Within DFT-PBEsol, rhombohedral ordered Ge₀.₇₅Sn₀.₂₅ in R3m (remark: metallic, and in good metals electrons carry most of the heat; the lattice part leaves out scattering by electrons, so may be too high) is found to have a minimum optical phonon frequency ω_min at the Γ point (imaginary modes negative) of 47.60 cm^-1, an average κ_L at 300 K of 22.31 W/m-K, a lattice thermal conductivity perpendicular to the c axis at 300 K of 23.08 W/m-K, a c-axis lattice thermal conductivity at 300 K of 20.78 W/m-K and an orientation-averaged phonon thermal conductivity at 300 K for isotopically pure material of 24.25 W/m-K. Within DFT-PBEsol, monoclinic W₂Ta₂CN₃ in Pm is found to have a minimum optical phonon frequency ω_min at the Γ point (imaginary modes negative) of 165.2 cm^-1, an EPC constant λ of 0.289 and an electron mean free path at 300 K of 9.361 nm. Within DFT-PBEsol, tetragonal CuBiSeO in P4/nmm ((001) plane strained biaxially by -0.75%) is found to have a minimum optical phonon frequency ω_min at the Γ point (imaginary modes negative) of 55.06 cm^-1, an average κ_L at 300 K of 1.960 W/m-K, a lattice thermal conductivity perpendicular to the c axis at 300 K of 2.459 W/m-K and an orientation-averaged phonon thermal conductivity at 300 K for isotopically pure material of 1.962 W/m-K. Experimentally, CuBiSeO (P4/nmm) has a thermal conductivity of 0.9 W/(m K) (298 K, undoped, total). Experimentally, unstrained CuBiSeO (P4/nmm) has a thermal conductivity of 1.3 W/(m K) (polycrystal, 97.5% dense, 295 K, less the electrons' part, laser flash with Debye-model heat capacity). Within DFT-HSE06, hexagonal SnAlY in P-6m2 is found to have a minimum optical phonon frequency ω_min at the Γ point (imaginary modes negative) of -45.14 cm^-1. tetragonal In₆Ir in P4/mmm was studied in HISS, where its minimum optical phonon frequency ω_min at the Γ point (imaginary modes negative) equals 27.72 cm^-1. tetragonal AcCsF₄ in P4/mmm (+2% uniaxial strain parallel to [001]) was studied in DFT-r2SCAN, where its minimum optical phonon frequency ω_min at the Γ point (imaginary modes negative) equals 59.51 cm^-1, its average high-frequency dielectric constant equals 2.254, its long-wavelength index of refraction (isotropic average) equals 1.501 and its birefringence Δn (n_e − n_o) equals -0.008. Within DFT-PBEsol, monoclinic Sr₂GeO₄ (strontium orthogermanate) in P2₁/m is found to have a minimum optical phonon frequency ω_min at the Γ point (imaginary modes negative) of -39.78 cm^-1, an average high-frequency dielectric constant of 3.333 and a long-wavelength index of refraction (isotropic average) of 1.826. Sn5SSe2Te2 in R-3m was studied in DFT-r2SCAN, where its minimum optical phonon frequency ω_min at the Γ point (imaginary modes negative) equals -68.96 cm^-1. Within DFT-PBEsol, orthorhombic ZnPt₂Rh in Cmmm ((001) plane strained biaxially by -4.5%) is found to have a minimum optical phonon frequency ω_min at the Γ point (imaginary modes negative) of 76.90 cm^-1. tetragonal BiNbHf₂ in P4/mmm (using the Hf₂NbSb cell parameters) was studied in DFT-HSE06, where its minimum optical phonon frequency ω_min at the Γ point (imaginary modes negative) equals 102.5 cm^-1. Within DFT-PBEsol, hexagonal ZnRuY in P-6m2 is found to have a minimum optical phonon frequency ω_min at the Γ point (imaginary modes negative) of 103.4 cm^-1. Within DFT-PBEsol, rhombohedral Cu₃Rh₂ in R-3m ((0001) plane strained biaxially by +0.5%) is found to have a minimum optical phonon frequency ω_min at the Γ point (imaginary modes negative) of 73.17 cm^-1. Within DFT-PBEsol, RbYLuF7 in Amm2 (on the lattice of CsYLuF7) is found to have a minimum optical phonon frequency ω_min at the Γ point (imaginary modes negative) of 44.02 cm^-1, an average high-frequency dielectric constant of 2.224 and a long-wavelength index of refraction (isotropic average) of 1.491. Within CHGNet 0.3.0 (machine-learned potential), cubic RhMn in Pm-3m (+2.4% biaxial strain parallel to (110), zero out-of-plane strain) is found to have a minimum optical phonon frequency ω_min at the Γ point (imaginary modes negative) of 83.74 cm^-1. monoclinic ZnNaRbO₂ in C2/c (using the KNaZnO₂ cell parameters) was studied in DFT-PBEsol, where its minimum optical phonon frequency ω_min at the Γ point (imaginary modes negative) equals 54.37 cm^-1. Within MACE-MPA-0 (machine-learned potential), tetragonal LuY₂Mg₃ in P4/mmm is found to have a minimum optical phonon frequency ω_min at the Γ point (imaginary modes negative) of 66.58 cm^-1.